Calculations on NbW5Mo (Fmm2) (-1% biaxial strain in the (010) plane) with r2SCAN yield a distance from W to its farthest first-shell neighbor of 3.232 angstrom and an out-of-plane strain normal to (010) of 0.827 %.
Calculations on CsNaHgBi (R3m, No. 160) with BEEF-vdW yield an E_form of -0.24 eV per atom.
Calculations on W4Mn3 (R-3m, No. 166) with r2SCAN (remark: doubtful) yield a magnetization M of 0.41 μB/atom.
With GFN1-xTB (tight binding), we obtain for MoSe2 (C2/m, No. 12) (external pressure of 2 GPa) (remark: doubtful: it relaxed to a cell whose proportions differ from the given one's by over 8%) an average volume per atom of 19.5 A^3/atom.
With LDA, we obtain for Cu3AgPb2S4Se2 (P1) a DOS within ~0.4 eV of E_F of 0.616 states/eV per atom.
With r2SCAN, we obtain for MgCd3SeTe3 (P3m1, No. 156) an average volume per atom of 33.2 A^3/atom.
With SevenNet-0 (machine-learned potential), we obtain for CoNi2Pd3 (R32, No. 155) an average volume per atom of 13.4 A^3/atom.
Calculations on LiNiO6I (P312) with r2SCAN yield a hole conductivity effective mass (directional harmonic mean) of 2.701 m_e.
Calculations on C12H10CuN12 (P-1, No. 2) (biaxial ε_∥ = -1.5%, (001) plane) with r2SCAN+D3(BJ) yield an average volume per atom of 10.2 A^3/atom. Measurements on unstrained C12H10CuN12 (P-1) find a volume of 10.92 Å³/atom (293 K, diffraction).
With PET-MAD-S 1.6 (machine-learned potential), we obtain for V3MoC4 (I4/mmm, No. 139) (remark: without LO-TO splitting) a maximum zone-center phonon frequency (no LO-TO splitting) of 639 cm^-1.
Calculations on Nb2TiSiC4 (P3m1, No. 156) with MACE-MPA-0 (machine-learned potential) yield a Voigt–Reuss–Hill shear modulus of 45.50 GPa, a VRH-averaged elastic modulus E of 124.3 GPa, an elastic modulus C11 of 234.0 GPa, an elastic modulus C12 of 132.7 GPa, an elastic modulus C13 of 123.8 GPa and an elastic modulus C33 of 179.0 GPa.
Calculations on Cu2GeSSe2 (Cmc21, No. 36) with r2SCAN+rVV10 yield an effective mass of electrons of 0.07 m_e.